DFT results

[vdW-DF-cx] Ga2GeSe [I-42d], (110) surface, 4.0 Å film: electron affinity = 3.59 eV
[r²SCAN] Sr6GeN2 [C2/m], (110) surface, 9.5 Å film: surface energy = 0.43 J/m²
[GGA-PBEsol] PdScP [Pnma], (001) surface, 14.9 Å film: surface energy = 2.00 J/m²
[r²SCAN] In2Pd7Sr3 [C2/m], neutral V_In, 36-atom cell, from the pure elements: defect formation energy = 1.36 eV
[r²SCAN] RhIr3Y2 [R-3m]: bulk modulus = 201 GPa
[r²SCAN] Li2SnS2Se [Cmc21]: volume = 23.3 Å³ per atom
[PET-MAD-S 1.6 (machine-learned potential)] SnGe9Si2 [Cm], Bi_Ge (site 4 of 9), 1 in 27: substitution energy = 1.18 eV
[r²SCAN] stannite HgCu2GeS4, vanadium at the Hg position, 1 in 5: lattice constant a = 5.494 Å, lattice constant c = 10.45 Å, mean distance from the doped site to its 4 nearest neighbours = 2.395 Å, change in volume per atom = -0.931 %
[GGA-PBEsol] Cu4CaSbAs [Cmmm]: volume = 16.4 Å³ per atom
[HISS] Ni3Pt2Y [P6/mmm], Lu_Y, 1 in 6: density of states within about 0.4 eV of the Fermi level = 0.355 states/eV per atom
[r2SCAN+SOC] Al4InIr5 [P4/mmm], Cd_In, 1 in 4: density of states within about 0.4 eV of the Fermi level = 0.212 states/eV per atom
[PET-MAD-S 1.6 (machine-learned potential)] GaFrP [Immm]: energy of formation = -0.48 eV per atom
[HSE06] SrYAgSSe2 [Cmcm]: lattice constant a = 4.159 Å, lattice constant b = 13.64 Å, lattice constant c = 10.41 Å, density = 5.338 g/cm³, mean distance to the nearest neighbour = 2.690 Å, shortest distance between two atoms = 2.545 Å
[r2SCAN+D3(BJ)-ATM] TaLaN2O [P21/m], (010) surface, 7.8 Å film: electron affinity = 1.62 eV
[r2SCAN+SOC] Ir5Ru7 [P3m1], Ni_Ru (site 3 of 7), 14.3% Ni: density of states within about 0.4 eV of the Fermi level = 0.946 states/eV per atom
[r²SCAN] In2STe2 [Fdd2], neutral Ne interstitial, 30-atom cell, from the pure elements: defect formation energy = 0.04 eV
[GGA-PBEsol] NiRh3La2 [R-3m], Ag_Rh, 1 in 12: density of states within about 0.4 eV of the Fermi level = 0.645 states/eV per atom
[PET-OMat-S (machine-learned potential)] Al4Cu6NiCo [C2/m]: energy of formation = -0.02 eV per atom
[GGA-PBEsol] Pb3Zr5As [P63/mcm], Sb_As, 1 in 4: density of states within about 0.4 eV of the Fermi level = 0.512 states/eV per atom
[GGA-PBEsol] Pb3Co8Mn4Sb [Pm-3m]: energy of formation = 0.15 eV per atom
[SevenNet-0+D3(BJ) (machine-learned potential)] TaYbO4 [P2/c]: volume = 12.3 Å³ per atom [measured: volume = 11.96 Å³/atom (diffraction)]
[PET-OMat-S (machine-learned potential)] Al6NiTi [C2/m]: volume = 15.0 Å³ per atom
[r²SCAN] Ru5FeTi3Si3 [Imm2]: elastic Debye temperature = 592.2 K
[mBEEF] Ga6Ti10C [P-31m] (remark: doubtful: it includes the strain energy of another functional's geometry): energy of formation = -0.59 eV per atom
[AM05] L21 AlCu2Sc, (110) surface, 6.5 Å film: density of states within about 0.2 eV of the Fermi level = 0.561 states/eV per atom
[MACE-MPA-0 (machine-learned potential)] Cu4Sc3Si2 [P-62m]: shear modulus (Hill average) = 58.41 GPa, Young's modulus (Hill average) = 147.7 GPa, elastic constant C11 = 170.3 GPa, elastic constant C12 = 58.73 GPa, elastic constant C13 = 79.11 GPa, elastic constant C33 = 168.4 GPa
[r²SCAN] W2V2CN3 [Fmm2], neutral v_W, 24-atom cell: density of states within about 0.4 eV of the Fermi level = 0.231 states/eV per atom, spin polarisation near the Fermi level = 23.79 %, net spin moment of the cell = 2.617 μB, largest spin moment on one atom = 0.855 μB
[HSE06+D3(BJ)] TiZr3S4Se4 [Cm]: computed band gap = 0.96 eV
[SevenNet-0 (machine-learned potential)] Sr2CdPAs [Cmc21]: energy of formation = -0.94 eV per atom
[v2-sregTM] Ag9Cu [P4/m] (remark: doubtful: the k-mesh, or the interpolation on it, may be too coarse): density of states within about 0.2 eV of the Fermi level = 0.271 states/eV per atom
[PBEsol+SOC] Ta2O5 [Pmmn], Rh_Ta, 12.5% Rh: net spin moment of the cell = 1.99 μB, largest spin moment on one atom = 0.826 μB, largest orbital moment on one atom, in size = 0.015 μB
[GAM] Zn6Ag6Sr [C2/m], neutral V_Zn (site 1 of 2), 26-atom cell: density of states within about 0.4 eV of the Fermi level = 0.349 states/eV per atom